DFT-r2SCAN run on beta-Ga₂O₃ [C2/m, monoclinic], (100) surface, film thickness 6.1 Å finished: electron affinity = 4.79 eV; vs experiment: electron affinity = 4 eV (single crystal, (100) face, photoemission spectroscopy)
revPBE run on InAlPAs [R3m], (11-20) surface, 6.2 Å film finished: electron affinity = 4.63 eV